A freestanding sheet of gamma-GaSe (R3m, rhombohedral) (4 ML) was studied in revPBE+D3(BJ), where its computed energy gap equals 1.2 eV. As measured, GaSe (R3m) has a band gap of 3.5 eV (film, doped, 1 layer, 77 K, Scanning tunnelling spectroscopy).

Within HSE06@PBE, a freestanding sheet of Ge2PBr (Pmn2_1, orthorhombic) (2 ML) is found to have a computed energy gap of 1.6 eV.

The (0 0 1) surface plane of AlTaO4 (P2/c, monoclinic) (thickness t = 7.3 Å) was studied in HSE06@PBE, where its computed energy gap equals 4.9 eV.

w-AlN was studied in LAK, where its computed energy gap equals 5.2 eV. Experimentally, AlN (P63mc) has a band gap of 6.2 eV (adamantine, 300 K).

The (10-10) surface plane of NiAs-type CrSb (thickness t = 3.5 Å) was studied in r2SCAN, where its computed energy gap equals 0.0 eV. As measured, bulk CrSb (P63/mmc) has a band gap of 0 eV (a metal, no gap).

Within r2SCAN0, Sr2SeS (P4/mmm) is found to have a computed energy gap of 4.2 eV.

Within r2SCAN, the (1 0 0) surface plane of KHg2 (Imma, orthorhombic) (thickness t = 10.2 Å) is found to have a computed energy gap of 0.0 eV. As measured, bulk KHg2 (Imma) has a band gap of 0 eV (a metal, no gap).

The (0 1 0) surface plane of TiO2 (Pnma, orthorhombic) (thickness t = 7.5 Å) was studied in PBE, where its computed energy gap equals 3.2 eV. When bulk TiO2 (anatase, I41/amd) is measured, the band gap is 3.2 eV.

The (110) surface of zinc-blende InP (F-43m) (4.2 Å film) was studied in PBEsol, where its computed energy gap equals 1.7 eV. In experiments on bulk InP (F-43m), the band gap is 1.42 eV (Varshni fit to 0 K).

The (1 0 0) surface plane of WGeSi (C2/m, monoclinic) (thickness t = 8.0 Å) was studied in r2SCAN, where its computed energy gap equals 0.0 eV.

PdNi3Si4 (Pm, monoclinic) was studied in PBEsol, where its computed energy gap equals 0.0 eV.

SnGeO4 (Cmmm, orthorhombic) was studied in HSE06, where its computed energy gap equals 2.9 eV.